First-principles data

RuNiAl₂ in P4/mmm, under biaxial strain of -3% in the (001) plane
functional: DFT-PBE
V/N: 12.5 Å³/atom

RbAlO2 in Fd-3m, +0.8% biaxial strain in the (001) plane
functional: PET-OMAD-S (machine-learned potential)
V/N: 16.4 Å³/atom
expt.: unstrained RbAlO2 (Fd-3m): volume 15.47 Å³/atom (diffraction)

ordered Sn₀.₅Ge₀.₂₅Si₀.₂₅ in P4̄m2, under biaxial strain of -1% in the (001) plane
functional: PBE+D3(BJ)
minimum optical phonon frequency ω_min at the Γ point (imaginary modes negative): 51.69 cm^-1

ordered Ge₀.₅Si₀.₅O₂ in I4̄m2
functional: DFT-PBEsol
remark: without LO-TO splitting
highest phonon wavenumber at q = 0 (without LO–TO splitting): 863 cm^-1